Calculated properties

MACE-MPA-0 (machine-learned potential) gives a neutral Ga-on-Pd antisite (GaPd) in LaPd₂Ga₃ [#191] (36-atom supercell, referenced to the pure elements) a formation energy of 1.23 eV.
Measurements on GaP (F-43m) find a surface energy of 2 J/m² (single crystal, (111) face, indentation bend fracture). PBE+D3(BJ) predicts that a 2H-GaP(101̄0) slab (10.1 Å thin film) (remark: doubtful: it includes the strain energy of another functional's geometry) has a surface energy of 0.89 J/m2.
SCAN predicts that a GeSi₂N₄(100) slab [#11] (13.5 Å thin film) has an ionization energy of 7.12 eV.
PBEsol predicts that Mg₂Zn₄S₃Te₃ [#8] (remark: doubtful) has a mean electronic relative permittivity of 6.670 and a long-wavelength refractive index (mean over directions) of 2.583.
In experiments on HfO2 (phase not stated), the electron affinity is 2.7 eV. PBE predicts that a tetragonal HfO₂(100) slab (8.9 Å thin film) has an electron affinity of 1.85 eV.
PBEsol predicts that a PdS₂(100) slab [#61] (8.3 Å thin film) has a work function of 5.41 eV.
PBE+D3(BJ) predicts that a Bi-for-Ta substitution (BiTa) in TaSnSe₄ [#164] (on 1 of 4 sublattice sites) has a lattice constant a of 3.761 Å, a lattice constant c of 11.95 Å, a mean distance from the doped site to its 6 nearest neighbours of 2.833 Å and a change in volume per atom of 4.736 %.
r²SCAN+rVV10 predicts that an ultrathin sheet of Sn₃S₂Se₄ [#8] (1 layer thick) has a hole mass (harmonic mean over directions) of 0.426 m_e.
PBEsol gives LiInTe2 [I4/mcm] a formation energy of -0.48 eV/atom.
PBE gives a ReSTe(001) slab [#216] (5.0 Å thin film) (remark: doubtful: it includes the strain energy of another functional's geometry) a surface energy of 0.56 J/m2.
PBE predicts that a Se-for-Te substitution (SeTe) in Pb₃S₂Te [#164] (on 1 of 4 sublattice sites) has a substitution energy of -0.33 eV.
HSE06@PBE gives In₂GaAl₂P₅ [#8] a theoretical smallest direct gap of 2.464 eV.
HSE06 predicts that Ga2Al3As5 [Cm] has a theoretical smallest direct gap of 1.908 eV.
PBE gives a CdHgS₂(112̄0) slab [#160] (10.5 Å thin film) an electron affinity of 4.80 eV.
PBEsol predicts that a (100) film of TiIrO4 (about 10 Å thick ({110} on the underlying tetragonal axes), with Se for the outermost O) has a work function of 5.76 eV.
PBE gives sidorenkite (Na₃MnCPO₇) a mean electron effective mass of 0.54 m_e.
SevenNet-l3i5 (machine-learned potential) gives LuYIr₆B₃C [#187] (remark: doubtful: the cell and its end members may not have kept one structure) an energy of mixing from LuYIr6B4 and LuYIr6C4 in the P6/mmm structure of 3.263 meV/atom.
rigid-ion Morse (force field) gives Ba₂TiZrO₆ [#123] a volume of 13.8 Å³/atom.
PBEsol predicts that Hf substituting for Zr in ZrV2 [I41/amd] (under -1.2% of biaxial strain in the (001) plane, 1 in 8) has a lattice constant a of 5.068 Å, a lattice constant c of 7.397 Å, a mean distance from the doped site to its 16 nearest neighbours of 3.022 Å and a change in volume per atom of -0.156 %.
SevenNet-l3i5 (machine-learned potential) predicts that ScInGa₂O₆ [#164] (remark: without LO-TO splitting) has a highest zone-center phonon frequency of 630 cm-1.
r2SCAN gives 3R-NbSe₂ [#160] a density of states within about 0.2 eV of the Fermi level of 0.846 states/eV per atom and a mean Fermi velocity of 2.616 10⁵ m/s.
PBEsol predicts that an ultrathin sheet of WMoSe₂Te₂ [#6] (layer count 3) (remark: doubtful) has an ionization energy of 4.96 eV.
PBEsol predicts that a LaY₂LuO₆(112̄0) slab [#156] (5.5 Å thin film) has a mean distance to the nearest neighbour of 2.167 Å, a distance between the film's outermost nuclei of 4.460 Å and a shortest distance between two atoms of 2.045 Å.
RPBE predicts that HfTiSn2O8 [Imm2] has a formation energy of -2.21 eV/atom.
PBEsol predicts that HfMoFe₂Sb₂ [#160] has a lattice constant a of 4.187 Å and a lattice constant c of 20.34 Å.
LDA gives an As-for-Se substitution (AsSe) (next to 3 Nb) in ScNbS₂Se₂ [#156] (on 1 of 8 sublattice sites) a density of states within about 0.4 eV of the Fermi level of 0.581 states/eV per atom.
SevenNet-0+D3(BJ) (machine-learned potential) gives a Pb-for-Al substitution (PbAl) (site 1 of 3) in InGa₂Al₃N₆ [#156] (on 1 of 9 sublattice sites) a substitution energy of 5.06 eV.
LDA predicts that Sn₃SiGe₄ [#42] has a volume of 25.4 Å³/atom.
PBEsol gives a Sb-for-Te substitution (SbTe) in Cd₃SeTe₂ [#44] (doped with 10% antimony) a lattice constant a of 4.470 Å, a lattice constant b of 13.49 Å, a lattice constant c of 6.369 Å, a mean distance from the doped site to its 4 nearest neighbours of 2.734 Å and a change in volume per atom of -0.301 %.
HSE06@PBE predicts that the (010) surface of In3AlP4 [Cm] (8.3 Å film) has an electron affinity of 3.68 eV.
HSE06@PBE gives Zn3S2Se [Imm2] a theoretical band gap of 3.13 eV.
As measured, bulk NbC (Fm-3m) has a band gap of 0 eV (a metal, no gap). r2SCAN predicts that the (001) surface of rock-salt NbC [Fm-3m] (4.4 Å film) has a theoretical band gap of 0.00 eV.